Simulation summary

BiSbSe$_{3}$, freestanding sheet | HSE06@PBE | computed band gap E$_{g}$ 1.0 eV
Cs$_{6}$OBr$_{4}$ (R$\bar{3}$c, rhombohedral) | SCAN | average electron effective mass 0.39 m₀
GaAl3O6 (R3), +1.5% uniaxial strain along [0001] | GGA-PBEsol | computed band gap E$_{g}$ 4.7 eV [measured: GaAl3O6 (alloy, R-3c): band gap = 7.88 eV (film, XPS energy-loss onset)]
Sr2RuNbO6 (P4/mmm), -1.6% biaxial strain in the (110) plane | GGA-PBE | computed band gap E$_{g}$ 0.0 eV
Al$_{2}$GaP$_{3}$ (Imm2, orthorhombic) | GGA-PBE | atomic volume 21 A^3/atom
ordered CdSe$_{0.5}$Te$_{0.5}$ (P$\bar{6}$m2, hexagonal), external pressure of 6 GPa | GGA-PBE | lattice constant a 4.049 Å | lattice parameter c 6.770 Å | crystal density 7.451 g/cc | mean NN distance 2.860 Å | minimum first-shell distance around Te 2.941 Å | longest Te–neighbour distance in the first coordination sphere 2.941 Å
Dion–Jacobson rubidium lanthanum tantalate, biaxially strained by +2% in the (110) plane | r²SCAN | lattice constant a 3.898 Å | lattice parameter c 11.47 Å | crystal density 6.657 g/cc | mean NN distance 2.120 Å | minimum first-shell distance around Ta 1.793 Å | longest Ta–neighbour distance in the first coordination sphere 1.996 Å [measured: unstrained RbLaTa2O7 (P4/mmm): a = 3.881, c = 11.121 Å (powder X-ray diffraction)]
HfCrNbN3 (Imm2), at 16 GPa | GGA-PBE | net magnetic moment μ 0.3 μB per atom
RhNi$_{2}$ (P$\bar{3}$m1, trigonal) | MACE-MPA-0 (machine-learned potential) | bulk modulus B 221 GPa
ordered Hf$_{0.75}$Ti$_{0.25}$O$_{2}$ (I$\bar{4}$2m, tetragonal), external pressure of 16 GPa | GGA-PBEsol | atomic volume 10 A^3/atom
Mg$_{4}$VN$_{4}$ (P$\bar{4}$3m, cubic), biaxially strained by +1.2% in the (001) plane | LDA | net magnetic moment μ 0.1 μB per atom
InGaSeTe (P-6m2), +0.5% biaxial strain in the (0001) plane | PET-OMat-S+D3(BJ) (machine-learned potential) | minimum optical phonon frequency ω$_{min}$ at the Γ point (imaginary modes negative) 17.45 cm-1
yttrium(III) fluoride (Pm$\bar{3}$m, cubic) | GW (G₀W₀@PBE) | computed band gap E$_{g}$ 10.7 eV
ordered Ga$_{0.5}$Al$_{0.5}$As (Cm, monoclinic) | r²SCAN+D3(BJ) | hole effective mass (harmonic mean over directions) 0.244 m₀
In$_{2}$Sn$_{2}$O$_{7}$ (Fd$\bar{3}$m, cubic) | GGA-PBE (remark: doubtful: the gap is so narrow that the bands may be inverted) | average electron effective mass 0.13 m₀
HfVN$_{2}$ (P4/mmm, tetragonal) | GGA-PBE (remark: not the ground state) | minimum optical phonon frequency ω$_{min}$ at the Γ point (imaginary modes negative) 140.3 cm-1
SnCuO$_{2}$, freestanding sheet, in-plane uniaxial ε = +2.4%, ⊥ shortest lattice translation | revPBE+D3(BJ)+U (remark: doubtful) | WF 5.1 eV
La2OSe2 (Pnma), on the lattice of Gd2OSe2 | HSE | computed band gap E$_{g}$ 2.0 eV
Fe$_{3}$CoPdNi (P4mm, tetragonal) | optB88-vdW | net magnetic moment μ 1.9 μB per atom
Sn2GeSiO8 (Pmmm) | BLYP | minimum optical phonon frequency ω$_{min}$ at the Γ point (imaginary modes negative) -153.6 cm-1
cubic barium titanium oxide, [110] axis strained uniaxially by +0.5% | PET-OMAD-S (machine-learned potential) | atomic volume 13 A^3/atom [measured: unstrained BaTiO3 (Pm-3m): volume = 12.89 Å³/atom (diffraction)]
HfSnS$_{4}$ (P3m1, trigonal), strained +2.25% in shear between [1$\bar{1}$00] and [11$\bar{2}$0] | r²SCAN+D3(BJ) | total energy per atom referenced to zero strain 2.040 meV per atom | shear component of the stress tensor 1.266 GPa
theta-Ni2Si (P63/mmc) | GGA-PBEsol | atomic volume 11 A^3/atom [measured: volume = 10.22 Å³/atom (diffraction)]
CaZn$_{5}$O$_{6}$ (R3, rhombohedral) | SevenNet-0 (machine-learned potential) | bulk modulus B 113 GPa